| Compound | Space group | Case | Method | Remark | Result | lab value |
|---|---|---|---|---|---|---|
| LaBa3Ru2O9 | P63/mmc | - | GGA-PBE | - | density 6.364 g/cm³; mean distance to the nearest neighbour 2.170 Å; lattice constant a 5.982 Å; lattice constant c 15.10 Å; mean distance from the La site to its 6 nearest neighbours 2.353 Å | a = 5.958, c = 15.006 Å (6H perovskite) |
| D03 Fe3Ga | Fm-3m | - | GGA-PBEsol | - | density 8.665 g/cm³; mean distance to the nearest neighbour 2.453 Å; lattice constant a 5.666 Å; mean distance from the Ga site to its 8 nearest neighbours 2.453 Å | a = 5.812 Å |
| orthorhombic HfSnO4 | Pmma | - | GGA-PBEsol | - | density 4.916 g/cm³; mean distance to the nearest neighbour 1.973 Å; lattice constant a 4.000 Å; lattice constant b 6.456 Å; lattice constant c 9.449 Å; mean distance from the Sn site to its 5 nearest neighbours 2.013 Å | - |
| NaCsGeCl6 | F-43m | -0.8% biaxial strain in the (110) plane | GGA-PBEsol | - | density 2.803 g/cm³; mean distance to the nearest neighbour 2.493 Å; shortest distance from Cs to its first shell of neighbours 3.578 Å; longest distance from Cs to its first shell of neighbours 3.631 Å; strain normal to the (110) plane 0.721 % | - |
| monoclinic SrEuMg4Sb4 | P2/m | - | GGA-PBEsol | - | density 4.716 g/cm³; mean distance to the nearest neighbour 2.940 Å; lattice constant a 7.630 Å; lattice constant b 4.694 Å; lattice constant c 8.099 Å; β of the conventional cell 90.07 ° | - |
| tetragonal NdPd2As2 | I4/mmm | - | GGA-PBE | - | density 8.607 g/cm³; mean distance to the nearest neighbour 2.691 Å; lattice constant a 4.308 Å; lattice constant c 10.54 Å; mean distance from the Nd site to its 16 nearest neighbours 3.350 Å | - |
| AgZn2GaS4 | Pmn21 | - | r²SCAN | - | density 4.418 g/cm³; mean distance to the nearest neighbour 2.322 Å; lattice constant a 7.797 Å; lattice constant b 6.618 Å; lattice constant c 6.361 Å; mean distance from the Zn site to its 4 nearest neighbours 2.342 Å | - |
| cubic TmFe2In | Fm-3m | - | GGA-PBEsol | - | density 10.10 g/cm³; mean distance to the nearest neighbour 2.764 Å; lattice constant a 6.383 Å; mean distance from the Fe site to its 8 nearest neighbours 2.764 Å | - |
| orthorhombic GaAl4Sb5 | Imm2 | - | GGA-PBEsol | - | density 4.473 g/cm³; mean distance to the nearest neighbour 2.662 Å; lattice constant a 4.360 Å; lattice constant b 21.77 Å; lattice constant c 6.151 Å; mean distance from the Sb site to its 4 nearest neighbours 2.667 Å | - |
| orthorhombic Ba2BiNbO6 | Amm2 | - | r²SCAN | - | density 6.602 g/cm³; mean distance to the nearest neighbour 2.142 Å; lattice constant a 8.287 Å; lattice constant b 6.345 Å; lattice constant c 6.434 Å; mean distance from the Ba site to its 3 nearest neighbours 2.769 Å | - |
| orthorhombic chromium disulfide | Pnnm | - | GGA-PBEsol | - | density 4.706 g/cm³; mean distance to the nearest neighbour 2.232 Å; lattice constant a 4.871 Å; lattice constant b 5.623 Å; lattice constant c 2.992 Å; mean distance from the Cr site to its 6 nearest neighbours 2.252 Å | - |
| HfW2GeO8 | P4/mmm | - | GGA-PBEsol | - | density 10.24 g/cm³; mean distance to the nearest neighbour 2.105 Å; lattice constant a 3.497 Å; lattice constant c 9.898 Å; mean distance from the W site to its 4 nearest neighbours 2.044 Å | - |
| 2H-SiGe | - | - | GGA-PBEsol | - | density 3.939 g/cm³; mean distance to the nearest neighbour 2.394 Å; lattice constant a 3.901 Å; lattice constant c 6.444 Å; shortest distance from Si to another atom 2.394 Å | - |
| orthorhombic ZrSnTe4 | Cmmm | - | r²SCAN | - | density 5.755 g/cm³; mean distance to the nearest neighbour 2.893 Å; lattice constant a 9.684 Å; lattice constant b 9.903 Å; lattice constant c 4.335 Å; mean distance from the Te site to its 3 nearest neighbours 2.923 Å | - |
| trigonal Sc4InBN6 | P3m1 | - | r²SCAN | - | density 4.027 g/cm³; mean distance to the nearest neighbour 1.974 Å; lattice constant a 3.458 Å; lattice constant c 15.52 Å; mean distance from the In site to its 4 nearest neighbours 2.144 Å | - |
| SnC | R3m | - | GGA-PBE | - | density 6.603 g/cm³; mean distance to the nearest neighbour 2.201 Å; lattice constant a 3.595 Å; lattice constant c 44.07 Å; mean distance from the Sn site to its 4 nearest neighbours 2.202 Å | - |
| trigonal Bi2AsSe3 | P3m1 | - | PBE+D3(BJ) | - | density 7.565 g/cm³; mean distance to the nearest neighbour 2.839 Å; lattice constant a 4.081 Å; lattice constant c 22.22 Å; mean distance from the As site to its first shell of neighbours 2.787 Å | - |
| hexagonal AgBa3N | P6_3/mmc | - | r²SCAN | - | density 5.121 g/cm³; mean distance to the nearest neighbour 2.913 Å; lattice constant a 7.762 Å; lattice constant c 6.637 Å; mean distance from the Ag site to its 12 nearest neighbours 3.986 Å | - |
| monoclinic Pt3Cd3Ga2 | Pm | - | GGA-PBE | - | density 11.01 g/cm³; mean distance to the nearest neighbour 2.643 Å; lattice constant a 5.078 Å; lattice constant b 4.178 Å; lattice constant c 7.549 Å; β of the conventional cell 90.73 ° | - |
| hexagonal Ac3In | P6_3/mmc | - | r²SCAN | - | density 8.561 g/cm³; mean distance to the nearest neighbour 3.628 Å; lattice constant a 7.749 Å; lattice constant c 5.937 Å; mean distance from the In site to its 12 nearest neighbours 3.755 Å | - |
| tetragonal Ge2HfZrO6 | P4/mmm | - | GGA-PBEsol | - | density 6.266 g/cm³; mean distance to the nearest neighbour 2.206 Å; lattice constant a 4.076 Å; lattice constant c 8.152 Å; mean distance from the Ge site to its 12 nearest neighbours 2.882 Å | - |
| HfZr3N4 | Pm-3m | - | GGA-PBEsol | - | density 9.025 g/cm³; mean distance to the nearest neighbour 2.269 Å; lattice constant a 4.539 Å; mean distance from the Zr site to its 6 nearest neighbours 2.269 Å | - |
| Sc2In2GaN5 | Imm2 | - | GGA-PBEsol | - | density 6.652 g/cm³; mean distance to the nearest neighbour 2.204 Å; lattice constant a 3.177 Å; lattice constant b 4.570 Å; lattice constant c 15.79 Å; mean distance from the Ga site to its 6 nearest neighbours 2.199 Å | - |
| Co | Fm-3m | - | GGA-PBE | - | density 9.003 g/cm³; mean distance to the nearest neighbour 2.486 Å; lattice constant a 3.516 Å; mean distance from the Co site to its 12 nearest neighbours 2.486 Å | density = 8.8 g/cm³ (fcc, 298 K), a = 3.545 Å (fcc, bulk) |
| AlGa3P3N | R3m | - | GGA-PBEsol | - | density 4.060 g/cm³; mean distance to the nearest neighbour 2.134 Å; lattice constant a 7.340 Å; lattice constant c 9.023 Å; mean distance from the N site to its 4 nearest neighbours 2.034 Å | - |
| Si2SSe3 | C2 | - | GGA-PBEsol | - | density 3.668 g/cm³; mean distance to the nearest neighbour 2.232 Å; lattice constant a 8.106 Å; lattice constant b 8.961 Å; lattice constant c 8.107 Å; β of the conventional cell 91.06 ° | - |
| monoclinic strontium tellurite | P2_1/m | - | GGA-PBEsol | doubtful | density 5.427 g/cm³; lattice constant c 6.827 Å | SrTeO3 (phase not stated): density = 4.82 g/cm³ |
| cubic K3W4O12 | Im-3m | - | GGA-PBEsol | - | density 7.389 g/cm³; mean distance to the nearest neighbour 2.068 Å; lattice constant a 7.773 Å; mean distance from the K site to its 12 nearest neighbours 2.744 Å | - |
| tetragonal carbon | P4_32_12 | - | GGA-PBE | - | density 3.548 g/cm³; mean distance to the nearest neighbour 1.571 Å; lattice constant a 3.799 Å; lattice constant c 4.675 Å; shortest distance from C to another atom 1.571 Å | C (lonsdaleite, P63/mmc): density = 3.51 g/cm³ |
| SrHfBr2 | P-3m1 | - | GGA-PBEsol | - | density 7.500 g/cm³; mean distance to the nearest neighbour 2.920 Å; lattice constant a 3.471 Å; lattice constant c 9.038 Å; mean distance from the Br site to its 3 nearest neighbours 2.813 Å | - |
| tetragonal CsKGe2Cl6 | P4/mmm | - | GGA-PBEsol | - | density 3.158 g/cm³; mean distance to the nearest neighbour 2.797 Å; lattice constant a 5.176 Å; lattice constant c 10.40 Å; mean distance from the K site to its 12 nearest neighbours 3.629 Å | - |
| rhombohedral TaNbCN | R3m | - | GGA-PBEsol | - | density 11.49 g/cm³; mean distance to the nearest neighbour 2.180 Å | - |